DFT (r2SCAN) predicts that Pd2In3 [P-3m1] (-2.4% biaxial strain in the (0001) plane) has a cell volume per atom of 19 Å^3/atom.
SevenNet-0 (machine-learned potential) gives Ta2VFe3 [R-3m, No. 166] a cell volume per atom of 13 Å^3/atom.
r2SCAN+D3(BJ) gives Ti3STe5 [P3m1, No. 156] (+2% biaxial strain in the (0001) plane) a strain component in the direction normal to (0001) of -1.777 %.
DFT (PBEsol) gives Gd3AlO [P-4m2, No. 115] (at 6 GPa) a dilatation ΔV/V of -6.012 %.
HSE06+D3(BJ) gives Hg4Se3S [Cc] (remark: doubtful: the cells may differ in a second way, such as a distortion that only some of them made, so their differences needn't come from the stated change) a reflectivity at 589 nm of 27.17 %.
DFT (r2SCAN) gives RhCo2Ni [Pmm2, No. 25] (+0.75% biaxial strain in the (001) plane) an electronic density of states near the Fermi level (within about 0.2 eV) of 0.655 states/eV per atom, a Fermi-surface average of vF of 3.757 10⁵ m/s, a spin polarization P close to the Fermi level of -50.57 % and a highest spin magnetic moment among all atomic sites of 2.011 μ_B.
DFT (r2SCAN) predicts that Cd7S5SeTe [R3m] (at 4.5 GPa) has a dilatation ΔV/V of -5.156 %.
DFT (PBEsol) predicts that KZr2PbO6 [C2/c, No. 15] has an electronic density of states near the Fermi level (within about 0.4 eV) of 0.219 states/eV per atom.
DFT (PBEsol) predicts that U2Zr [P6/mmm, No. 191] has a lowest optical phonon frequency at Γ (imaginary shown as negative) of 107.1 cm⁻¹.
CHGNet 0.3.0 (machine-learned potential) gives PbGe3C2 [P3m1, No. 156] (-1.5% biaxial strain in the (11-20) plane) (remark: doubtful: it relaxed to a cell whose proportions differ from the given one's by over 8%) an elastic strain energy of 2.401 meV/atom and a half-trace of the in-plane stress tensor (compression negative) of -1.146 GPa.
evGW0@r2SCAN gives InAl4PSb4 [I-4, No. 82] (at 1.5 GPa) a computed band-gap energy of 1.8 eV.
DFT (PBEsol) gives TmCd3 [Pm-3m, No. 221] a D_calc of 9.025 g/cc, an average nearest-neighbor distance of 3.205 Å, an a-axis lattice constant of 4.533 Å and an average nearest-neighbor distance at the 12-coordinate Cd site of 3.205 Å.
hybrid DFT (HSE06) gives Fr3KBr4 [Cmmm] (-3% uniaxial strain along [010]) a cell volume per atom of 48 Å^3/atom.
PET-OMat-S (machine-learned potential) gives Pd2Pb [P6_3/mmc, No. 194] a C44 of 6.48 GPa, an isotropic Poisson ratio (VRH) of 0.443, a longitudinal wave velocity of the polycrystalline aggregate of 3.213 km s⁻¹, a polycrystalline transverse sound velocity of 1.031 km s⁻¹ and a θD from the mean sound velocity of 131.9 K.
DFT (r2SCAN) gives BaCo2Si [P6_3/mmc, No. 194] (-1.2% biaxial strain in the (0001) plane) (remark: doubtful) a cell volume per atom of 20 Å^3/atom.
hybrid DFT (HSE06) gives Ga2B2N3As [R3m] a computed Eg (direct) of 0.570 eV.
SCC-DFTB+LJ (tight binding) gives C4H10 [P21/c] (-1.2% biaxial strain in the (001) plane) (remark: doubtful) a me* of 1.20 m₀.
DFT-LDA gives Sc2Fe9Ga [P4/mmm, No. 123] (remark: doubtful: it includes the strain energy of another functional's geometry) a formation energy of 0.0 eV per atom.
DFT (r2SCAN) gives Ni6Cu2Zn [Fmmm, No. 69] a cell volume per atom of 11 Å^3/atom.
DFT (r2SCAN) predicts that Au12Sn3Sb [Fmm2, No. 42] has an electronic density of states near the Fermi level (within about 0.4 eV) of 0.258 states/eV per atom.
optPBE-vdW gives Hg3Zn2S5 [R3m, No. 160] (+2% biaxial strain in the (11-20) plane, other dimensions held) a computed band-gap energy of 0.0 eV.
hybrid DFT (HSE06) gives Ta2CrCo [P4/mmm, No. 123] a cell volume per atom of 14 Å^3/atom.
DFT-LDA gives C40 NbSi2 (-1.5% biaxial strain in the (10-10) plane) an electronic density of states near the Fermi level (within about 0.2 eV) of 0.361 states/eV per atom.
OFR2 predicts that BaSrCaFeO6 [F-43m, No. 216] has a net magnetic moment μ of 0.4 μB per atom.
hybrid DFT (HSE06) predicts that Ba2C2Cl [C2/c, No. 15] has a computed band-gap energy of 0.0 eV.
HSE12 gives beta-acetonitrile (C2H3N) (at 1 GPa) a computed band-gap energy of 8.4 eV.
r2SCAN+rVV10 predicts that HfTa2CrC4 [C2/m, No. 12] has a net magnetic moment μ of 0.3 μB per atom.
Measurements on unstrained MoB2 (P6/mmm) find a volume of 8.14 Å³/atom (diffraction). optB88-vdW predicts that alpha-MoB2 (+1.5% biaxial strain in the (11-20) plane) has a cell volume per atom of 9 Å^3/atom.
DFT (r2SCAN) gives TaAs2PO10 [Fmmm, No. 69] (at 8 GPa) a cell volume per atom of 9 Å^3/atom.
GLLB-SC predicts that C4Br4S3 [P-1, No. 2] (at 2 GPa) (remark: doubtful) has a harmonic mean of the directional hole effective masses of 2.890 m₀.
DFT (r2SCAN) predicts that MgZn5S6 [C222, No. 21] (-2% uniaxial strain along [001]) has an absorption edge at α = 10 μm⁻¹ of 4.279 eV, a reflectivity at 589 nm of 17.21 %, a n(589 nm) of 2.418, a k at 589 nm of 0.000, a n(193 nm) of 3.060 and a k at 193 nm of 2.115.
DFT (r2SCAN) predicts that TiTa2SnC4 [R3m] has an electronic density of states near the Fermi level (within about 0.2 eV) of 0.143 states/eV per atom.